Computed values

- In6PAs3Sb2 (Cm): DFT (PBEsol) D(E) averaged from about 0.4 eV below to about 0.4 eV above E_F 0.351 states/eV per atom
- fluorite-type platinum dialuminide: MS2 ΔH_f -0.86 eV atom⁻¹; vs measured: formation enthalpy -252 kJ/mol, or -0.8706 eV/atom (quoted from the de Boer and Pretorius compilations)
- Cs2SnGeI6 (P4/m), uniaxial strain ε = -2% along [001]: DFT (PBE) lattice constant a 8.644 Å, cell parameter along the c axis 6.121 Å, volumetric mass density 4.424 g/cm3, average nearest-neighbor distance 3.230 Å, shortest Ge nearest-neighbour distance 3.006 Å, distance from Ge to its farthest first-shell neighbor 3.061 Å
- half-Heusler IrMnSb (F-43m): DFT (PBEsol) average volume per atom 18.3 Å³/atom
- Al2SeS, 2D sheet: DFT (PBE) average nearest-neighbor distance 2.399 Å, thickness d from the bottommost to the topmost atom 4.822 Å, lattice constant a 3.677 Å, mean Al-site bond distance (CN = 4) 2.448 Å
- Zn2GeSiN4 (Pc), uniaxial strain ε = -1.2% along [001]: DFT (PBEsol) distance from Si to its farthest first-shell neighbor 1.765 Å, average transverse strain 0.299 %
- NaMn2InTe4 (I-42m), +3% uniaxial strain along [110]: r2SCAN meta-GGA net spin moment 0.00 μ_B/atom
- SiGe (I-4m2): DFT (PBEsol) average volume per atom 16.7 Å³/atom
- Mg2TiGeO6 (R3), -0.5% uniaxial strain along [0001]: rigid-ion Morse (force field) energy relative to the unstrained structure 0.204 meV per atom, uniaxial stress σ (positive in tension) -1.278 GPa
- AlTaN2O (C2/m): DFT (PBEsol) softest optical mode frequency at q = 0 (negative if unstable) -70.57 cm⁻¹
- Ta2NbN3 (P-6): PW91 average volume per atom 11.7 Å³/atom
- NiGa2Se4 (I-42m): DFT (PBE) net spin moment 0.27 μ_B/atom
- Pb3ZrHf2O9 (Cmmm): DFT (PBEsol) (remark: doubtful) electron effective mass 0.27 m_0
- Sc2GaN3 (P6_3/mmc): HSE03 calculated minimum direct band gap 2.406 eV
- Ti4PdNi3Si4 (Pm): MACE-MPA-0 (machine-learned potential) (remark: without LO-TO splitting) ω_max(Γ) 375 cm⁻¹
- thallium iodide, 2D sheet: HSEsol E_vac − E_CBM 2.39 eV